zirconium digermanide [P6222] by TPSS (remark: doubtful: it includes the strain energy of another functional's geometry) → ΔH_f -0.6 eV/atom
CrPd4 (110) surface [I4/m], 4.3-Å-thick slab by DFT-r2SCAN (remark: not the ground state) → DOS within ~0.2 eV of E_F 0.945 states/eV per atom, spin polarisation of the electronic states near the Fermi level 54.36 %, largest local magnetic moment (spin contribution) 3.422 μB
ordered MoS0.6Se1.4 [Cm] by r²SCAN+D3(BJ) → a-axis lattice constant 15.97 Å, lattice parameter b 3.264 Å, cell length c 11.35 Å, conventional-cell β 92.07 degrees
LaSO [Cmce] by DFT-r2SCAN → a-axis lattice constant 13.25 Å, lattice parameter b 5.944 Å, cell length c 5.939 Å, volumetric mass density 5.309 g/cm^3, ⟨d_NN⟩ 2.289 Å, shortest nearest-neighbor distance 2.093 Å [measured: a = 13.215, b = 5.943, c = 5.938 Å (diffraction, on the paper's own axes)]
Rh3CoGa4 [P4/mmm], neutral Rh-site vacancy (V_Rh) (14-fold site), relative to the pure elements, supercell of 32 atoms by DFT-PBEsol → defect formation enthalpy ΔH_f 1.5 eV
Fe6Co3Ni3Pt2 [Amm2] by EAM (force field) → Hill-averaged shear modulus G_H 66.12 GPa, VRH Young's modulus 177.6 GPa, frequency of the highest optical mode at Γ in the computed cell 325.8 cm-1, ΔH_mix relative to Fe3Co3Pt (I4mm) and Fe3Ni3Pt (I4mm) -0.109 meV atom⁻¹, Voigt-Reuss-Hill Poisson ratio ν_VRH 0.343, longitudinal sound speed in the polycrystalline material 4.985 km/s
Zn3Se2Te [I-4m2] by N12 → effective mass of electrons 0.09 m_0
Ba3LaRuZnO8 [Amm2] by HLE16 → net spin moment 0.2 μ_B/atom
Ti2Si3C5 [Imm2], neutral Si antisite on the Ti site (Si_Ti), 50-atom host supercell by DFT-HSE06 → calculated largest gap near E_F 1.801 eV, calculated occupied-unoccupied gap 1.801 eV
Ca2MnI6, Ag dopant on a Mn site (Ag_Mn) in a sheet, 1 out of 4 by DFT-HSE06 → net magnetic moment of the simulation cell (spin only) 16 μB, largest local magnetic moment (spin contribution) 4.725 μB
Ba2Mn2CoNiP4 [C222] by r²SCAN+rVV10 → DOS within ~0.4 eV of E_F 0.479 states/eV per atom
LuCoH3 (100) surface [Cmcm], 5.3-Å-thick slab by MACE-MPA-0 (machine-learned potential) → specific surface energy 1.3 J m⁻²
MoPt2 (001) surface [Immm], 8.3-Å-thick slab by EAM (force field) → specific surface energy 2.3 J m⁻²
LaAuO (11-20) surface [R-3m], 4.1-Å-thick slab by DFT-r2SCAN → ionization potential (IP) 4.1 eV
Hf2CN [P4/nmm] by DFT-HSE06 (remark: doubtful: it includes the strain energy of another functional's geometry) → ΔH_f -1.5 eV/atom
wolframite-type scandium orthotantalate [P2/c], Hf dopant on a Sc site (Hf_Sc), 1 out of 4 by DFT-HSE06 → calculated largest gap near E_F 5.514 eV, calculated occupied-unoccupied gap 0.000 eV